Computed values

According to DFT-HSE06, tetragonal ordered K1.5Rb0.5S in P-4m2 (at 0.5 GPa) has a calculated Eg (direct) of 3.238 eV.
According to PET-OMAD-S (machine-learned potential), Na2Te5 in C2/m (remark: doubtful: it relaxed to a cell whose proportions differ from the given one's by over 8%) has a bulk modulus K of 22 GPa.
Measurements on GaS (P63/mmc) find a thermal conductivity of 10 W/(m K) (single crystal, in the basal plane, 295 K, steady-state heat flow). At the PET-MAD-S 1.6+D3(BJ) (machine-learned potential) level, beta-GaS in P6_3/mmc shows a κl,avg (300 K) of 24.83 W m⁻¹ K⁻¹, a κ_lat ⊥ c at room temperature of 36.20 W m⁻¹ K⁻¹, a κL along the c axis at room temperature of 2.073 W m⁻¹ K⁻¹ and a mean phonon thermal conductivity κph at room temperature, excluding phonon-isotope scattering of 26.76 W m⁻¹ K⁻¹.
At the DFT-HSE06 level, monoclinic ordered RbSi0.5Ge0.5H3 in Pm (remark: doubtful: two programs disagree under PBEsol) shows a cell parameter along the b axis of 5.620 angstrom and an average nearest-neighbor distance around Ge (CN = 3) of 1.607 angstrom.